| Compound | Symmetry | Case | experiment | Method | Remark | Result |
|---|---|---|---|---|---|---|
| Bi4 Pb7 Se13 | C2/m, no. 12 | - | a = 13.991, b = 4.262, c = 23.432 Å (300 K, on the paper's own axes) | r2SCAN | - | lattice constant a 14.204 Å; lattice constant b 4.255 Å; lattice constant c 23.872 Å; cell angle β 96.78 degrees |
| monoclinic potassium lutetium tungstate | - | - | a = 10.576, b = 10.214, c = 7.487 Å (single crystal, single-crystal X-ray diffraction, on the paper's own axes) | vdW-DF2 | - | lattice constant a 11.003 Å; lattice constant b 10.445 Å; lattice constant c 7.714 Å; cell angle β 131.35 degrees |
| vacancy-ordered layered perovskite cesium bismuth bromide | - | - | a = 7.967, c = 9.842 Å (layered vacancy-ordered perovskite, 300 K, powder XRD) | revTPSS | - | lattice constant a 8.134 Å; lattice constant c 10.020 Å |
| γ'-Bi2MoO6 | - | - | - | r²SCAN0 | - | lattice constant a 17.235 Å; lattice constant b 22.479 Å; lattice constant c 5.599 Å; cell angle β 90.67 degrees |
| B1 Br3 O7 Pb7 | C2/c, no. 15 | - | - | SCAN | - | theoretical band gap 2.1 eV |
| zinc-blende boron phosphide | - | - | volume = 11.77 Å³/atom (diffraction) | optB86b-vdW | - | volume 12 Å³ per atom |
| Ag2 K1 S4 Sb1 | I-42m, no. 121 | - | a = 6.886, c = 8.438 Å (crystal structure determination) | r²SCAN0 | - | lattice constant a 6.868 Å; lattice constant c 8.622 Å |
| NiB | Cmcm | - | volume = 8.02 Å³/atom (diffraction) | PBEsol | - | volume 8 Å³ per atom |
| trippkeite (copper(II) metaarsenite) | - | - | - | BEEF-vdW | - | spin moment of Cu 0.61 μB |
| B31 rhodium germanide | - | - | a = 5.704, b = 3.215, c = 6.504 Å (orthorhombic MnP-type, Pnma setting, single crystal X-ray diffraction, on the paper's own axes) | r²SCAN0 | - | lattice constant a 5.640 Å; lattice constant b 3.221 Å; lattice constant c 6.432 Å |
| orpiment (arsenic trisulfide) | - | r2SCAN+rVV10 optimized structure | band gap = 2.5 eV (monoclinic) | r²SCAN0 | - | theoretical band gap 3.6 eV |
| LuMnO3 (lutetium manganite) | P6_3cm, no. 185 | - | - | r²SCANh | - | magnetic moment 0.3 μB per atom |
| Ba2 Gd1 In1 Se5 | Cmc2_1, no. 36 | - | - | r2SCAN | in its own antiferromagnetic order | magnetic moment 0.0 μB per atom |
| I5 La1 O16 V1 | P2_1/c, no. 14 | - | - | r²SCANh | - | formation energy -1.0 eV per atom |
| Cd3 Cs2 Te4 | Ibam, no. 72 | - | band gap = 2.45 eV (single crystal, direct, undoped) | HSE06, corrected for spin-orbit coupling | - | theoretical least direct gap 2.18 eV |
| cubic scandium oxide | Ia-3, no. 206 | structure relaxed at the r²SCAN level | band gap = 6.3 eV (bixbyite) | HSE06 with spin-orbit coupling | - | theoretical band gap 5.7 eV |